Na4HgP2 (R-3m): theory against experiment

Lattice constant a
- expt.: 5.008 Å (single crystal, single-crystal X-ray diffraction)
- calculated, DFT (r2SCAN): 4.97 Å
- calculated, DFT (PBEsol): 4.97 Å

Highest zone-center phonon (calculated without LO-TO splitting)
- expt.: 350 cm⁻¹ (powder, far-infrared absorption)
- calculated, r2SCAN+rVV10: 345 cm⁻¹
- calculated, DFT (r2SCAN): 342.1 cm⁻¹
- calculated, DFT (PBEsol): 338.5 cm⁻¹

Volume
- expt.: 26.32 Å³/atom (diffraction)
- calculated, DFT (PBE): 26.79 Å³/atom
- calculated, optB86b-vdW: 26.06 Å³/atom
- calculated, DFT (r2SCAN): 26 Å³/atom
- calculated, PET-OMAD-S (machine-learned potential): 25.91 Å³/atom
- calculated, DFT-LDA: 24.66 Å³/atom
- calculated, hybrid DFT (HSE06): 26.39 Å³/atom
- calculated, vdW-DF-cx: 26.09 Å³/atom
- calculated, DFT (PBEsol): 25.89 Å³/atom
- calculated, PET-OMat-S (machine-learned potential): 26.67 Å³/atom
- calculated, MACE-MPA-0 (machine-learned potential): 26.09 Å³/atom
- calculated, GAM: 27.28 Å³/atom
- calculated, PET-OMat-S+D3(BJ) (machine-learned potential): 25.09 Å³/atom
- calculated, r2SCAN+rVV10: 25.7 Å³/atom
- calculated, HSE06+D3: 24.38 Å³/atom

Lattice constant c
- expt.: 25.447 Å (single crystal, single-crystal X-ray diffraction)
- calculated, DFT (PBEsol): 25.39 Å
- calculated, DFT (r2SCAN): 25.53 Å